Computed values

stannite-type CZGS / PBEsol / energy relative to the I-4 order 4.200 meV/atom
AuH₄WNTe₄ (space group I4̄, tetragonal) / rev-vdW-DF2 / formation energy -0.07 eV/atom
TaNb2 (space group Cmmm) / r²SCAN / density of states within about 0.2 eV of the Fermi level 1.400 states/eV per atom
Sc₆MgZnO₂ (space group Fm3̄m, cubic) / HSEsol / density of states within about 0.2 eV of the Fermi level 0.394 states/eV per atom
CaAuAg₃ (space group I4mm, tetragonal) / LAK / density of states within about 0.2 eV of the Fermi level 0.369 states/eV per atom
La₂Pt₄InPb₃ (space group P4̄m2, tetragonal) / PBEsol / volume 23.5 Å³/atom
LaYFe₂CSi₂ (space group Cm, monoclinic) / HSE06 / computed band gap 0.00 eV
4H-Si (space group P63/mmc) / r²SCAN / volume 20.1 Å³/atom [measured: Si (Fd-3m): volume 20.02 Å³/atom (298 K, diffraction)]
Mg₅SeTe₄ (space group I4̄, tetragonal) / WC / electron effective mass 0.17 m_e
Lu₄Si₃GeO₁₄ (space group R3̄m, rhombohedral) / B1WC / computed smallest direct gap 6.566 eV / median energy of the optical transitions 12.49 eV
zinc metatitanate (ZnTiO₃) (space group Pnma, orthorhombic), fixed CdTiO₃ cell / HSE06 / median energy of the optical transitions 6.767 eV
lead sulphide (PbS) (space group P6₃mc, hexagonal), biaxially strained by +1% in the (0001) plane / r²SCAN+rVV10 / lattice constant a 4.018 Å / lattice constant c 16.92 Å / density 6.717 g/cm³ / mean distance to the nearest neighbour 2.690 Å / shortest distance from Pb to its first shell of neighbours 2.690 Å / longest distance from Pb to its first shell of neighbours 2.690 Å [measured: unstrained PbS (Fm-3m): density 7.596 g/cm³ (300 K)]
Ta₅Mn₄Ni (space group P4/mmm, tetragonal) / PET-OMat-S (machine-learned potential) / shear modulus (Hill average) 83.58 GPa / Young's modulus (Hill average) 223.2 GPa / elastic constant C11 380.9 GPa / elastic constant C12 136.2 GPa / elastic constant C13 163.7 GPa / elastic constant C33 339.1 GPa
HfP2O6F2 (space group P-3m1) / HSE06+D3(BJ) / computed band gap 6.71 eV
NiTaNb2W4 (space group C2/m) / PBEsol / computed band gap 0.00 eV
AlGaS₂Se (space group Cmc2₁, orthorhombic), biaxially strained by -0.8% in the (010) plane / rev-vdW-DF2 / volume 20.6 Å³/atom